Relaxed structures from a DFT study of Mn on Zn's site in ZnTe (F-43m)

They can include metastable forms and reference structures, such as a clean host or a free molecule. Learned potentials proposed many of the starting structures, and made any amorphous part.

A periodic cell (MnTe27Zn26, charge -1, net moment 4 μB), relaxed in HSE06:
54
Lattice="9.1221 0 -9.1221 0 9.1221 -9.1221 9.1221 9.1221 0" pbc="T T T"
Zn 12.166 12.158 -18.23
Zn 15.225 15.207 -18.212
Te 16.756 16.703 -16.752
Te 10.657 10.679 -16.7
Te 13.677 13.684 -16.725
Zn 12.153 9.149 -15.215
Zn 9.13 12.164 -15.197
Zn 15.199 12.177 -15.196
Zn 12.171 15.212 -15.192
Zn 18.226 15.211 -15.222
Zn 15.237 18.17 -15.237
Te 10.641 7.597 -13.696
Te 7.589 10.631 -13.703
Te 13.682 10.632 -13.683
Te 10.637 13.687 -13.684
Te 16.728 13.69 -13.684
Te 13.683 16.738 -13.682
Zn 12.164 6.099 -12.157
Zn 9.12 9.134 -12.178
Zn 6.082 12.15 -12.163
Zn 12.168 12.177 -12.167
Zn 18.238 12.168 -12.167
Zn 15.197 15.212 -12.17
Zn 15.215 9.149 -12.149
Zn 9.145 15.209 -12.14
Zn 12.129 18.171 -12.127
Te 4.542 10.633 -10.655
Te 16.708 10.68 -10.667
Te 10.648 4.555 -10.644
Te 7.601 7.604 -10.643
Te 13.699 7.596 -10.636
Te 10.643 10.639 -10.643
Te 7.593 13.677 -10.649
Te 13.685 13.687 -10.639
Te 10.608 16.706 -10.612
Mn 9.12 0.015 -9.12
Zn 9.123 6.082 -9.12
Zn 6.065 9.134 -9.124
Zn 12.181 9.134 -9.117
Zn 9.123 12.18 -9.12
Zn 15.202 12.161 -9.134
Zn 12.141 15.211 -9.15
Te 7.596 4.555 -7.599
Te 4.546 7.595 -7.607
Te 10.643 7.604 -7.6
Te 7.6 10.639 -7.601
Te 13.702 10.635 -7.589
Te 10.651 13.679 -7.595
Zn 6.085 6.099 -6.082
Zn 9.126 9.135 -6.063
Zn 12.165 12.152 -6.077
Te 4.561 4.56 -4.56
Te 7.605 7.597 -4.546
Te 10.654 10.633 -4.54

A periodic cell (MnTe27Zn26, charge +3), relaxed in HSE06:
54
Lattice="9.1221 0 -9.1221 0 9.1221 -9.1221 9.1221 9.1221 0" pbc="T T T"
Te 10.563 10.583 -16.8
Te 16.769 16.757 -16.766
Te 13.679 13.658 -16.73
Zn 12.153 9.137 -15.213
Zn 15.21 12.179 -15.206
Te 10.644 7.596 -13.679
Te 7.596 10.631 -13.68
Te 13.682 10.626 -13.684
Te 10.637 13.66 -13.685
Te 16.731 13.661 -13.68
Te 13.684 16.719 -13.681
Zn 6.081 6.091 -12.164
Zn 12.167 6.096 -12.164
Zn 9.116 9.147 -12.161
Zn 15.211 9.137 -12.153
Zn 12.159 12.178 -12.156
Te 10.637 4.566 -10.636
Te 7.594 7.591 -10.648
Te 13.681 7.594 -10.643
Te 4.567 10.635 -10.649
Te 10.642 10.62 -10.64
Te 16.794 10.589 -10.572
Te 7.602 13.66 -10.643
Te 13.686 13.66 -10.634
Te 10.601 16.757 -10.596
Zn 6.078 3.057 -9.083
Zn 3.051 6.083 -9.092
Zn 9.122 6.117 -9.122
Zn 6.082 9.149 -9.128
Zn 12.164 9.148 -9.112
Zn 9.124 12.177 -9.119
Mn 9.116 18.196 -9.128
Te 7.607 4.566 -7.606
Te 4.565 7.597 -7.598
Te 10.648 7.588 -7.596
Te 7.603 10.62 -7.602
Te 13.678 10.632 -7.593
Te 10.643 13.661 -7.599
Zn 6.074 0.021 -6.074
Zn 3.043 3.054 -6.076
Zn 9.085 3.062 -6.073
Zn 0.03 6.085 -6.072
Zn 6.08 6.096 -6.076
Zn 12.166 6.095 -6.076
Zn 9.129 9.147 -6.08
Te 4.559 4.556 -4.562
Te 7.601 7.594 -4.562
Te 10.648 10.63 -4.563
Zn 3.05 0.022 -3.046
Zn 0.039 3.06 -3.046
Zn 6.079 3.059 -3.046
Zn 9.099 6.089 -3.042
Zn 3.043 3.057 -0.034
Zn 6.076 6.087 -0.021

A periodic cell (MnTe27Zn26, charge -2, net moment 3 μB), relaxed in HSE06:
54
Lattice="9.1221 0 -9.1221 0 9.1221 -9.1221 9.1221 9.1221 0" pbc="T T T"
Zn 15.219 15.202 -18.219
Te 16.761 16.712 -16.764
Te 10.687 10.701 -16.675
Te 13.685 13.694 -16.71
Zn 12.156 9.127 -15.207
Zn 9.13 12.173 -15.183
Zn 15.188 12.163 -15.199
Zn 18.212 15.202 -15.229
Zn 15.238 18.168 -15.243
Te 10.636 7.592 -13.688
Te 7.589 10.631 -13.696
Te 13.68 10.635 -13.681
Te 10.652 13.693 -13.674
Te 16.714 13.688 -13.681
Te 13.685 16.736 -13.687
Zn 12.158 6.091 -12.156
Zn 9.121 9.133 -12.176
Zn 15.198 9.13 -12.163
Zn 6.083 12.156 -12.163
Zn 12.163 12.165 -12.172
Zn 15.193 15.212 -12.168
Zn 9.141 15.206 -12.144
Zn 12.132 18.171 -12.135
Te 4.55 10.633 -10.655
Te 16.696 10.674 -10.678
Te 10.642 4.553 -10.638
Te 7.603 7.609 -10.639
Te 13.689 7.597 -10.632
Te 10.646 10.638 -10.641
Te 7.602 13.677 -10.643
Te 13.687 13.684 -10.647
Te 10.609 16.714 -10.614
Zn 12.137 15.205 -9.156
Mn 9.141 0.058 -9.114
Zn 9.122 6.084 -9.118
Zn 6.067 9.135 -9.121
Zn 12.175 9.133 -9.119
Zn 3.058 12.171 -9.111
Zn 9.122 12.171 -9.123
Zn 15.196 12.156 -9.136
Te 7.602 4.553 -7.599
Te 4.554 7.593 -7.607
Te 10.643 7.612 -7.597
Te 7.602 10.641 -7.596
Te 13.698 10.636 -7.585
Te 10.651 13.679 -7.596
Zn 6.087 6.094 -6.084
Zn 12.162 6.088 -6.075
Zn 9.122 9.134 -6.066
Zn 12.164 12.154 -6.079
Te 4.565 4.563 -4.558
Te 7.609 7.599 -4.551
Te 10.658 10.635 -4.544
Zn 9.109 12.161 -3.051

A periodic cell (MnTe27Zn26, charge +2, net moment 1 μB), relaxed in HSE06:
54
Lattice="9.1221 0 -9.1221 0 9.1221 -9.1221 9.1221 9.1221 0" pbc="T T T"
Te 10.632 10.623 -16.735
Te 13.679 13.67 -16.707
Te 16.67 16.705 -16.675
Zn 9.16 6.083 -15.161
Zn 12.179 9.13 -15.184
Te 10.649 7.611 -13.664
Te 7.606 10.649 -13.659
Te 13.686 10.652 -13.678
Te 10.656 13.672 -13.682
Te 16.715 13.668 -13.676
Te 13.686 16.697 -13.681
Zn 12.177 6.097 -12.159
Zn 12.156 12.162 -12.153
Zn 6.099 6.096 -12.145
Zn 9.125 9.139 -12.14
Te 10.691 16.709 -10.692
Te 10.646 4.569 -10.63
Te 7.606 7.602 -10.636
Te 13.681 7.609 -10.636
Te 4.579 10.646 -10.633
Te 10.644 10.642 -10.632
Te 16.73 10.624 -10.638
Te 7.613 13.691 -10.629
Te 13.692 13.667 -10.649
Zn 6.081 3.064 -9.07
Zn 3.081 6.083 -9.08
Zn 9.128 6.11 -9.116
Zn 15.172 6.077 -9.141
Zn 6.101 9.137 -9.118
Zn 12.153 9.132 -9.119
Zn 9.123 12.168 -9.119
Mn 9.119 18.18 -9.123
Te 7.614 4.57 -7.596
Te 4.576 7.614 -7.594
Te 10.646 7.602 -7.596
Te 7.609 10.641 -7.598
Te 13.672 10.638 -7.601
Te 10.635 13.688 -7.606
Zn 3.048 3.071 -6.077
Zn 9.099 3.064 -6.059
Zn 6.081 6.098 -6.066
Zn 12.155 6.093 -6.088
Zn 9.124 9.132 -6.09
Zn 6.09 12.163 -6.087
Zn 6.049 0.058 -6.027
Te 4.564 4.564 -4.556
Te 7.606 7.607 -4.562
Te 10.645 10.642 -4.575
Zn 3.094 0.059 -3.076
Zn 9.101 6.078 -3.068
Zn 6.066 9.122 -3.056
Zn 0.05 3.068 -3.046
Zn 6.087 3.077 -3.027
Zn 3.055 3.06 -0.019

A periodic cell (MnTe27Zn26, charge +3, net moment 4 μB), relaxed in HSE06:
54
Lattice="9.1221 0 -9.1221 0 9.1221 -9.1221 9.1221 9.1221 0" pbc="T T T"
Te 10.67 10.646 -16.695
Te 13.678 13.661 -16.722
Te 16.666 16.678 -16.668
Zn 9.147 6.09 -15.173
Zn 12.178 9.133 -15.186
Te 10.644 7.598 -13.671
Te 7.6 10.635 -13.671
Te 13.681 10.641 -13.683
Te 10.643 13.662 -13.685
Te 16.722 13.663 -13.68
Te 13.683 16.697 -13.683
Zn 12.164 6.093 -12.159
Zn 9.119 9.14 -12.151
Zn 15.181 9.127 -12.185
Zn 12.153 12.175 -12.153
Zn 6.093 6.092 -12.15
Te 16.685 10.652 -10.684
Te 10.696 16.679 -10.704
Te 10.642 4.548 -10.637
Te 7.603 7.588 -10.639
Te 13.676 7.594 -10.641
Te 4.57 10.636 -10.644
Te 10.638 10.631 -10.635
Te 7.604 13.685 -10.637
Te 13.686 13.663 -10.643
Zn 6.076 3.055 -9.089
Zn 3.065 6.091 -9.097
Zn 9.123 6.097 -9.12
Zn 15.181 6.089 -9.135
Zn 6.089 9.141 -9.125
Zn 12.155 9.137 -9.119
Zn 9.12 12.185 -9.123
Mn 9.119 18.207 -9.124
Te 7.607 4.548 -7.602
Te 4.569 7.598 -7.6
Te 10.642 7.585 -7.602
Te 7.605 10.632 -7.606
Te 13.673 10.63 -7.6
Te 10.636 13.685 -7.607
Zn 3.042 3.067 -6.082
Zn 9.108 3.053 -6.071
Zn 6.082 6.093 -6.082
Zn 12.156 6.091 -6.088
Zn 9.123 9.137 -6.091
Zn 6.089 12.175 -6.09
Zn 6.056 0.038 -6.044
Te 4.559 4.555 -4.562
Te 7.6 7.594 -4.569
Te 10.643 10.631 -4.574
Zn 3.075 0.039 -3.068
Zn 9.106 6.087 -3.067
Zn 0.031 3.056 -3.048
Zn 6.084 3.071 -3.037
Zn 3.049 3.054 -0.015

A periodic cell (MnTe27Zn26, charge +2, net moment 5 μB), relaxed in HSE06:
54
Lattice="9.1221 0 -9.1221 0 9.1221 -9.1221 9.1221 9.1221 0" pbc="T T T"
Te 10.667 10.658 -16.698
Te 13.677 13.666 -16.722
Te 16.674 16.663 -16.673
Zn 9.13 6.082 -15.181
Zn 12.17 9.14 -15.195
Zn 15.205 12.178 -15.203
Te 10.643 7.593 -13.681
Te 7.603 10.633 -13.679
Te 13.682 10.634 -13.684
Te 10.644 13.666 -13.688
Te 16.722 13.667 -13.678
Te 13.683 16.71 -13.682
Zn 9.129 3.063 -12.167
Zn 6.085 6.096 -12.158
Zn 12.164 6.098 -12.161
Zn 9.123 9.137 -12.159
Zn 15.195 9.14 -12.171
Zn 12.163 12.178 -12.16
Te 16.694 10.663 -10.672
Te 10.693 16.663 -10.691
Te 10.644 4.551 -10.643
Te 7.603 7.59 -10.64
Te 13.683 7.593 -10.642
Te 4.564 10.634 -10.64
Te 10.642 10.632 -10.64
Te 7.603 13.676 -10.641
Te 13.688 13.667 -10.642
Zn 6.077 3.063 -9.114
Zn 12.167 3.061 -9.125
Zn 3.062 6.083 -9.112
Zn 9.123 6.093 -9.12
Zn 15.184 6.082 -9.126
Zn 6.084 9.138 -9.12
Zn 12.162 9.137 -9.121
Zn 9.123 12.181 -9.121
Mn 9.118 18.213 -9.126
Te 7.601 4.551 -7.599
Te 4.562 7.593 -7.599
Te 10.641 7.589 -7.603
Te 7.602 10.633 -7.602
Te 13.681 10.633 -7.602
Te 10.641 13.676 -7.602
Zn 6.069 0.031 -6.066
Zn 3.04 3.059 -6.082
Zn 9.119 3.061 -6.075
Zn 6.082 6.098 -6.079
Zn 12.161 6.096 -6.083
Zn 9.123 9.137 -6.082
Te 4.561 4.551 -4.561
Te 7.602 7.593 -4.56
Te 10.641 10.633 -4.563
Zn 3.056 0.031 -3.053
Zn 9.118 6.082 -3.059
Zn 6.084 3.06 -3.037

A periodic cell (MnTe27Zn26, net moment 5 μB), relaxed in DD-RSH-CAM:
54
Lattice="9.1221 0 -9.1221 0 9.1221 -9.1221 9.1221 9.1221 0" pbc="T T T"
Te 10.672 10.676 -16.693
Te 13.68 13.678 -16.717
Te 16.678 16.671 -16.674
Zn 12.173 9.131 -15.191
Zn 15.204 12.168 -15.202
Te 10.643 7.6 -13.679
Te 7.598 10.64 -13.68
Te 13.682 10.646 -13.683
Te 10.649 13.678 -13.687
Te 16.716 13.678 -13.679
Te 13.682 16.717 -13.683
Zn 9.129 3.06 -12.173
Zn 6.083 6.091 -12.16
Zn 12.165 6.087 -12.162
Zn 9.123 9.128 -12.16
Zn 15.194 9.131 -12.172
Zn 12.163 12.168 -12.161
Te 16.69 10.68 -10.675
Te 10.69 16.67 -10.69
Te 10.642 4.561 -10.642
Te 7.601 7.6 -10.642
Te 13.679 7.6 -10.643
Te 4.564 10.641 -10.646
Te 10.643 10.639 -10.643
Te 7.602 13.681 -10.64
Te 13.686 13.678 -10.649
Zn 6.07 3.06 -9.115
Zn 12.174 3.058 -9.124
Zn 3.06 6.071 -9.114
Zn 9.123 6.09 -9.12
Zn 15.187 6.073 -9.125
Zn 6.082 9.129 -9.12
Zn 12.164 9.128 -9.12
Zn 9.123 12.166 -9.121
Mn 9.119 18.22 -9.125
Te 7.602 4.561 -7.602
Te 4.564 7.599 -7.6
Te 10.643 7.6 -7.6
Te 7.601 10.639 -7.601
Te 13.679 10.64 -7.598
Te 10.641 13.68 -7.604
Zn 6.069 0.012 -6.066
Zn 3.042 3.048 -6.079
Zn 9.119 3.059 -6.069
Zn 0.009 6.069 -6.059
Zn 6.082 6.087 -6.078
Zn 12.163 6.09 -6.08
Zn 9.123 9.128 -6.08
Te 4.561 4.558 -4.561
Te 7.601 7.6 -4.564
Te 10.646 10.639 -4.564
Zn 3.055 0.012 -3.052
Zn 9.117 6.07 -3.058
Zn 6.083 3.049 -3.039

A periodic cell (MnTe27Zn26, charge -1, net moment 4 μB), relaxed in DD-RSH-CAM with forces of up to 0.12 eV/Å left:
54
Lattice="9.1221 0 -9.1221 0 9.1221 -9.1221 9.1221 9.1221 0" pbc="T T T"
Te 10.697 10.719 -16.663
Te 13.67 13.691 -16.712
Te 16.724 16.665 -16.723
Zn 15.203 12.176 -15.204
Zn 12.17 15.217 -15.192
Zn 15.22 18.186 -15.219
Te 10.636 7.598 -13.686
Te 7.586 10.633 -13.696
Te 13.682 10.642 -13.683
Te 10.65 13.693 -13.691
Te 16.717 13.695 -13.679
Te 13.683 16.744 -13.681
Zn 6.075 6.097 -12.171
Zn 12.168 6.097 -12.16
Zn 9.116 9.135 -12.171
Zn 6.076 12.147 -12.167
Zn 12.16 12.175 -12.163
Zn 9.124 15.175 -12.156
Zn 12.145 18.187 -12.144
Te 4.548 10.634 -10.657
Te 16.67 10.719 -10.701
Te 7.592 13.664 -10.65
Te 13.689 13.693 -10.652
Te 10.648 4.567 -10.643
Te 7.601 7.606 -10.643
Te 13.692 7.597 -10.629
Te 10.643 10.641 -10.642
Te 10.638 16.668 -10.643
Mn 9.124 0.035 -9.117
Zn 6.058 3.06 -9.11
Zn 9.124 6.091 -9.12
Zn 6.072 9.135 -9.128
Zn 12.173 9.135 -9.114
Zn 3.065 12.175 -9.131
Zn 9.122 12.172 -9.122
Zn 6.087 15.171 -9.113
Zn 12.156 15.181 -9.127
Te 7.598 4.566 -7.599
Te 4.555 7.596 -7.612
Te 10.643 7.607 -7.599
Te 7.601 10.641 -7.601
Te 13.696 10.636 -7.587
Te 10.652 13.665 -7.594
Zn 3.049 3.03 -6.073
Zn 9.109 3.057 -6.054
Zn 6.081 6.097 -6.079
Zn 3.047 9.121 -6.076
Zn 9.129 9.136 -6.07
Zn 9.126 15.182 -6.086
Te 4.562 4.562 -4.559
Te 7.611 7.597 -4.554
Te 10.657 10.636 -4.548
Zn 0.016 3.063 -3.066
Zn 6.076 9.122 -3.045

A periodic cell (MnTe27Zn26, charge +3), relaxed in DD-RSH-CAM:
54
Lattice="9.1221 0 -9.1221 0 9.1221 -9.1221 9.1221 9.1221 0" pbc="T T T"
Te 10.601 10.572 -16.766
Te 13.683 13.659 -16.731
Te 16.731 16.766 -16.73
Zn 12.166 9.136 -15.199
Zn 15.212 12.183 -15.208
Te 10.642 7.598 -13.678
Te 7.599 10.64 -13.675
Te 13.682 10.638 -13.684
Te 10.634 13.66 -13.681
Te 16.733 13.662 -13.683
Te 13.683 16.7 -13.682
Zn 6.084 6.084 -12.161
Zn 12.162 6.1 -12.161
Zn 9.113 9.146 -12.161
Zn 15.196 9.134 -12.169
Zn 12.157 12.182 -12.154
Te 10.641 4.56 -10.641
Te 7.597 7.582 -10.646
Te 13.68 7.595 -10.642
Te 4.569 10.641 -10.644
Te 10.638 10.619 -10.637
Te 16.759 10.576 -10.606
Te 7.607 13.676 -10.638
Te 13.682 13.661 -10.632
Te 10.639 16.768 -10.631
Zn 6.088 3.045 -9.099
Zn 3.056 6.088 -9.097
Zn 9.122 6.111 -9.121
Zn 15.192 6.091 -9.137
Zn 6.083 9.147 -9.131
Zn 12.163 9.146 -9.112
Zn 9.123 12.184 -9.12
Mn 9.116 18.158 -9.128
Te 7.603 4.56 -7.602
Te 4.566 7.6 -7.6
Te 10.647 7.58 -7.597
Te 7.607 10.619 -7.605
Te 13.676 10.638 -7.598
Te 10.638 13.676 -7.604
Zn 9.105 3.046 -6.087
Zn 3.042 3.06 -6.079
Zn 0.022 6.09 -6.067
Zn 6.083 6.1 -6.081
Zn 12.162 6.086 -6.079
Zn 9.131 9.145 -6.08
Zn 6.05 0.039 -6.047
Te 4.56 4.561 -4.561
Te 7.603 7.595 -4.563
Te 10.645 10.637 -4.567
Zn 3.076 0.04 -3.071
Zn 0.022 3.046 -3.035
Zn 6.08 3.065 -3.042
Zn 9.107 6.093 -3.048
Zn 3.032 3.045 -0.016

A periodic cell (MnTe27Zn26, charge -2, net moment 3 μB), relaxed in DD-RSH-CAM:
54
Lattice="9.1221 0 -9.1221 0 9.1221 -9.1221 9.1221 9.1221 0" pbc="T T T"
Te 16.741 16.69 -16.751
Te 13.685 13.696 -16.709
Te 10.715 10.727 -16.648
Zn 15.188 12.163 -15.195
Zn 12.164 15.206 -15.196
Zn 15.232 18.185 -15.232
Te 10.626 7.596 -13.686
Te 7.595 10.635 -13.698
Te 13.674 10.626 -13.689
Te 10.655 13.696 -13.676
Te 16.715 13.691 -13.68
Te 13.686 16.743 -13.684
Zn 12.155 6.094 -12.156
Zn 9.12 9.135 -12.17
Zn 12.168 12.163 -12.173
Zn 9.119 15.179 -12.158
Zn 15.196 15.208 -12.166
Zn 12.14 18.189 -12.139
Te 4.547 10.639 -10.65
Te 16.666 10.684 -10.704
Te 10.639 4.56 -10.637
Te 7.603 7.611 -10.639
Te 13.689 7.6 -10.626
Te 10.648 10.648 -10.64
Te 7.596 13.667 -10.649
Te 13.687 13.689 -10.648
Te 10.62 16.691 -10.633
Mn 9.149 0.096 -9.105
Zn 9.124 6.084 -9.118
Zn 6.072 9.136 -9.123
Zn 12.176 9.135 -9.114
Zn 3.067 12.181 -9.128
Zn 9.125 12.174 -9.118
Zn 15.191 12.164 -9.124
Zn 6.086 15.176 -9.12
Zn 12.146 15.183 -9.136
Te 7.606 4.559 -7.602
Te 4.556 7.599 -7.618
Te 10.645 7.613 -7.595
Te 7.6 10.65 -7.594
Te 13.706 10.641 -7.588
Te 10.655 13.675 -7.588
Zn 3.054 3.025 -6.069
Zn 9.114 3.06 -6.053
Zn 6.084 6.093 -6.091
Zn 3.036 9.093 -6.083
Zn 9.125 9.135 -6.066
Zn 9.11 15.182 -6.096
Te 4.564 4.58 -4.556
Te 7.613 7.599 -4.556
Te 10.654 10.642 -4.539
Zn 6.072 3.026 -3.053
Zn 6.061 9.096 -3.059
Zn 9.121 12.166 -3.055

A periodic cell (MnTe27Zn26, charge +2, net moment 1 μB), relaxed in DD-RSH-CAM:
54
Lattice="9.1221 0 -9.1221 0 9.1221 -9.1221 9.1221 9.1221 0" pbc="T T T"
Te 10.651 10.646 -16.711
Te 13.676 13.667 -16.717
Te 16.669 16.679 -16.664
Zn 9.151 6.086 -15.166
Zn 12.171 9.137 -15.193
Te 10.646 7.611 -13.671
Te 7.606 10.648 -13.668
Te 13.683 10.645 -13.679
Te 10.647 13.67 -13.684
Te 16.724 13.669 -13.674
Te 13.687 16.708 -13.679
Zn 12.173 6.099 -12.16
Zn 15.192 9.131 -12.172
Zn 12.156 12.166 -12.153
Zn 6.099 6.093 -12.144
Zn 9.124 9.138 -12.147
Te 16.702 10.665 -10.667
Te 10.703 16.68 -10.697
Te 10.65 4.568 -10.633
Te 7.607 7.602 -10.636
Te 13.685 7.606 -10.634
Te 4.574 10.647 -10.635
Te 10.642 10.643 -10.632
Te 7.61 13.695 -10.629
Te 13.693 13.669 -10.64
Zn 6.086 3.061 -9.078
Zn 3.075 6.086 -9.088
Zn 9.128 6.102 -9.117
Zn 15.18 6.082 -9.128
Zn 6.095 9.137 -9.119
Zn 12.158 9.133 -9.119
Zn 9.123 12.175 -9.119
Mn 9.118 18.201 -9.124
Te 7.611 4.569 -7.594
Te 4.572 7.611 -7.596
Te 10.646 7.601 -7.596
Te 7.609 10.642 -7.599
Te 13.678 10.64 -7.598
Te 10.639 13.693 -7.605
Zn 3.045 3.067 -6.077
Zn 9.112 3.054 -6.071
Zn 6.084 6.099 -6.07
Zn 12.157 6.091 -6.085
Zn 9.124 9.133 -6.086
Zn 6.088 12.166 -6.087
Zn 6.066 0.042 -6.04
Te 4.564 4.564 -4.558
Te 7.607 7.607 -4.556
Te 10.646 10.64 -4.567
Zn 3.081 0.044 -3.057
Zn 9.112 6.081 -3.06
Zn 0.042 3.063 -3.038
Zn 6.09 3.072 -3.029
Zn 3.045 3.051 -0.008

A periodic cell (MnTe27Zn26, charge +3, net moment 4 μB), relaxed in DD-RSH-CAM:
54
Lattice="9.1221 0 -9.1221 0 9.1221 -9.1221 9.1221 9.1221 0" pbc="T T T"
Te 10.68 10.662 -16.684
Te 13.677 13.661 -16.723
Te 16.654 16.661 -16.653
Zn 9.147 6.087 -15.172
Zn 12.176 9.133 -15.187
Te 10.644 7.6 -13.671
Te 7.601 10.636 -13.671
Te 13.68 10.643 -13.683
Te 10.643 13.661 -13.687
Te 16.723 13.662 -13.679
Te 13.683 16.696 -13.683
Zn 12.165 6.094 -12.159
Zn 9.119 9.139 -12.152
Zn 15.181 9.127 -12.185
Zn 12.152 12.173 -12.152
Zn 6.095 6.091 -12.149
Te 16.673 10.67 -10.696
Te 10.71 16.662 -10.718
Te 10.643 4.552 -10.638
Te 7.604 7.59 -10.638
Te 13.678 7.595 -10.64
Te 4.57 10.636 -10.644
Te 10.637 10.632 -10.634
Te 7.605 13.686 -10.637
Te 13.687 13.662 -10.642
Zn 6.078 3.056 -9.09
Zn 3.066 6.089 -9.098
Zn 9.123 6.096 -9.121
Zn 15.18 6.086 -9.134
Zn 6.088 9.14 -9.125
Zn 12.156 9.136 -9.12
Zn 9.12 12.184 -9.123
Mn 9.119 18.209 -9.124
Te 7.606 4.552 -7.6
Te 4.568 7.6 -7.6
Te 10.642 7.587 -7.602
Te 7.606 10.632 -7.606
Te 13.674 10.63 -7.6
Te 10.636 13.685 -7.608
Zn 3.041 3.066 -6.083
Zn 9.107 3.054 -6.072
Zn 6.081 6.094 -6.082
Zn 12.155 6.09 -6.089
Zn 9.123 9.136 -6.091
Zn 6.09 12.174 -6.091
Zn 6.058 0.037 -6.045
Te 4.559 4.555 -4.562
Te 7.6 7.595 -4.569
Te 10.643 10.631 -4.574
Zn 3.075 0.038 -3.067
Zn 9.106 6.084 -3.068
Zn 0.032 3.057 -3.047
Zn 6.084 3.07 -3.036
Zn 3.048 3.054 -0.015

A periodic cell (MnTe27Zn26, charge +2, net moment 5 μB), relaxed in DD-RSH-CAM:
54
Lattice="9.1221 0 -9.1221 0 9.1221 -9.1221 9.1221 9.1221 0" pbc="T T T"
Te 10.677 10.667 -16.688
Te 13.676 13.665 -16.722
Te 16.662 16.654 -16.661
Zn 9.13 6.081 -15.18
Zn 12.171 9.138 -15.194
Zn 15.205 12.177 -15.203
Te 10.643 7.594 -13.681
Te 7.603 10.634 -13.678
Te 13.681 10.635 -13.684
Te 10.644 13.665 -13.689
Te 16.722 13.666 -13.677
Te 13.683 16.71 -13.682
Zn 9.13 3.063 -12.168
Zn 6.085 6.096 -12.157
Zn 12.164 6.098 -12.161
Zn 9.123 9.136 -12.159
Zn 15.193 9.138 -12.172
Zn 12.163 12.177 -12.159
Te 16.684 10.672 -10.681
Te 10.705 16.654 -10.703
Te 10.644 4.551 -10.643
Te 7.603 7.59 -10.639
Te 13.683 7.594 -10.642
Te 4.565 10.635 -10.64
Te 10.641 10.633 -10.64
Te 7.604 13.679 -10.64
Te 13.689 13.666 -10.642
Zn 6.077 3.062 -9.113
Zn 12.167 3.06 -9.127
Zn 3.064 6.082 -9.112
Zn 9.123 6.091 -9.121
Zn 15.182 6.081 -9.127
Zn 6.084 9.137 -9.121
Zn 12.162 9.136 -9.121
Zn 9.123 12.181 -9.121
Mn 9.118 18.214 -9.126
Te 7.601 4.551 -7.599
Te 4.563 7.595 -7.599
Te 10.64 7.59 -7.603
Te 7.603 10.633 -7.602
Te 13.68 10.634 -7.602
Te 10.64 13.678 -7.603
Zn 6.067 0.032 -6.064
Zn 3.039 3.059 -6.083
Zn 9.118 3.061 -6.075
Zn 6.082 6.098 -6.079
Zn 12.16 6.096 -6.083
Zn 9.123 9.136 -6.082
Te 4.561 4.551 -4.561
Te 7.602 7.594 -4.56
Te 10.641 10.634 -4.564
Zn 3.058 0.032 -3.054
Zn 9.118 6.081 -3.061
Zn 6.085 3.06 -3.037
